Simulation summary

Cs2MgH2F2 in I4/mmm; DFT-HSE06; computed minimum direct band gap 4.82 eV; ρ 4.08 g/cc; energy above the lowest-energy combination of other phases 31 meV atom⁻¹
Nb₂MgCu₄Te₈ in #21, temperature: 300; DFT-r2SCAN; κL along the highest-κ direction at 300 K (r2SCAN, BTE) 3.99 W m-1 K-1; Tr(κL)/3 of the isotopically pure material at 300 K (BTE, r2SCAN functional) 2.82 W m-1 K-1; four-phonon scattering rate of heat-carrying phonons normalized to their total rate at 300 K (Boltzmann equation, r2SCAN functional) 12.4 %; phonon MFP at 50% of cumulative κL at 300 K from the Boltzmann transport equation with r2SCAN 65.0 nm; lattice thermal conductivity along the a axis at 300 K from the Boltzmann transport equation with r2SCAN 3.27 W m-1 K-1; lattice thermal cond. κ_latt ∥ b (T = 300 K, r2SCAN, Boltzmann eq.) 1.10 W m-1 K-1
Re₂Pb₂O₉ in #82; DFT-r2SCAN; average volume per atom 20 Å^3/atom
Bi2SeS2 in R3m; r2SCAN+rVV10; lattice thermal conductivity along the a axis at 300 K from the Boltzmann transport equation with r2SCAN 2.88 W m-1 K-1; lattice thermal cond. κ_latt ∥ b (T = 300 K, r2SCAN, Boltzmann eq.) 2.88 W m-1 K-1; lattice thermal conductivity along the c axis at 300 K (BTE, r2SCAN) 0.91 W m-1 K-1; phonon MFP at 50% of cumulative κL at 300 K from the Boltzmann transport equation with r2SCAN 42.3 nm; Tr(κL)/3 of the isotopically pure material at 300 K (BTE, r2SCAN functional) 2.23 W m-1 K-1; four-phonon scattering rate of heat-carrying phonons normalized to their total rate at 300 K (Boltzmann equation, r2SCAN functional) 6.8 % [lab value: Bi2SeS2 (Pnma): thermal conductivity 0.72 W/(m K) (polycrystal, 98% dense, 295 K, less the electrons' part, laser flash)]
sulvanite-type Cu3VTe4 in P-43m, temperature: 900, bands: hse06, carriers: electrons, doping: 19; AMSET without the carriers' screening of phonons (r2SCAN's bands fitted to HSE06's, with spin-orbit coupling); μn at 900 K from AMSET 14 cm2/V·s; AMSET electron mobility along the second-best axis at 900 K 14 cm2/V·s; fraction of electron scattering due to polar phonons in the pure crystal at 900 K 86 %; electron POP scattering rate at 900 K (undoped crystal) 63.2 per ps; μe (n = 10¹⁹ cm⁻³, 900 K, AMSET) 10 cm2/V·s; n-type electrical conductivity from AMSET at a carrier density of 10¹⁹ cm⁻³ and T = 900 K 17 S/cm
Ni₂O₅S in #12; DFT-r2SCAN; modulus of rigidity (G) 35.9 GPa; E-modulus 93.4 GPa
ordered Sn₀.₅Ge₀.₅Se in #160, temperature: 900, bands: hse06, carriers: electrons, doping: 19; perturbation theory (r2SCAN); ε_inf specified in the AMSET settings 12.8
Ni₆CaNaK₄O₁₂ in #1; r2SCAN+U; energy above the lowest-energy combination of other phases 54 meV atom⁻¹
Hf5B2CTe2 in R-3m; DFT-r2SCAN; average volume per atom 17 Å^3/atom
stannite Cu2HgSiTe4 in I-42m, temperature: 600, bands: hse06, carriers: holes, doping: 19; strained cells' stresses (r2SCAN); P-wave modulus M as provided to AMSET 95 GPa
ZnRh2O4 in Fd-3m, (111) surface; DFT-r2SCAN; VBM depth below vacuum 4.2 eV
InGa2Al2Sb5 in C2, carriers: holes; a model fitted to full electron-phonon transport (PBEsol, on bands fitted to HSE06's, with spin-orbit coupling); optimised power factor S²σ for hole doping (directional mean, model calibrated on full matrix elements) 31 μW/(cm K²)
sillenite-type TiBi₁₂O₂₀, carriers: electrons; HSE06 with spin-orbit coupling where it matters, over all directions; electron effective mass m* 0.97 m0
ZnCd₂Mg₃As₄ in #61, temperature: 300; Boltzmann equation in PET-MAD, on a structure that the potential relaxed and DFT didn't; coherence (tunnelling) conductivity normalised to total κL at 300 K (BTE, MLIP force constants) 34.96 %; fraction of the scattering of heat-carrying phonons arising from four-phonon (4ph) processes at 300 K in a Boltzmann transport calculation with a machine learning interatomic potential (MLIP) 9.3 %; thermal-conductivity-weighted median phonon mean free path at 300 K from the BTE with a machine-learning interatomic potential 41.5 nm; κph(300 K) along a from Boltzmann transport with a machine-learned force field 0.74 W m-1 K-1; MLIP-based phonon thermal conductivity in the b direction at 300 K from Boltzmann transport theory 0.78 W m-1 K-1; c-axis phonon thermal conductivity κph at T = 300 K (Boltzmann transport equation, MLFF) 0.84 W m-1 K-1
AuAsI in #2; DFT-r2SCAN (remark: the doped crystal may be unstable); EPC constant λ at a p-type doping level of 0.1 holes/atom (r2SCAN) 0.57; r2SCAN logarithmically averaged phonon energy ħω_log at a doping of 0.1 holes per atom 3.5 meV; r2SCAN-based critical temperature for superconductivity in anisotropic theory under p-type doping of 0.1 holes per atom 0.7 K; superconducting Tc at 0.1 holes/atom (r2SCAN) 0.6 K
SrO₂ in #64, temperature: 600, bands: hse06, doping: 21; r2SCAN's bands fitted to HSE06's (with spin-orbit coupling); HSE06+SOC band gap of the bands used (negative for band overlap) 5.36 eV
Ir₆Ca₄O₁₉ in #197; DFT-r2SCAN; modulus of rigidity (G) 35 GPa; E-modulus 93 GPa
Ba2La4CuPtO10 in Cmmm; r2SCAN+U; bulk elastic modulus 124 GPa
MgB₂S₄ in #74; DFT-HSE06; computed minimum direct band gap 2.85 eV
wurtzite AlSb, carriers: electrons; a thermal average over PBEsol's bands (fitted to HSE06's, with spin-orbit coupling); conduction-band conductivity mass m*σ based on HSE06 band energies 0.294 m0
Nb₂AlGdO₆ in #5; DFT-r2SCAN; bulk elastic modulus 164 GPa
VTiO₄ in #65; DFT-PBEsol; ΔHf -2.7 eV atom⁻¹
TaGe2 in P6222, wavelength: 633, thickness: 10; DFT-r2SCAN; smallest principal plasma frequency ħω_p 3.79 eV; ratio of the second-largest to the largest principal plasma energy 0.97; reflectivity at 633 nm 55 %; −ε1/ε2 at 633 nm 0.00; CIE 1976 lightness (L*) 80; colour coordinate a* -2
YHfZr4GeNbO16 in P-42m; DFT-r2SCAN; average volume per atom 11 Å^3/atom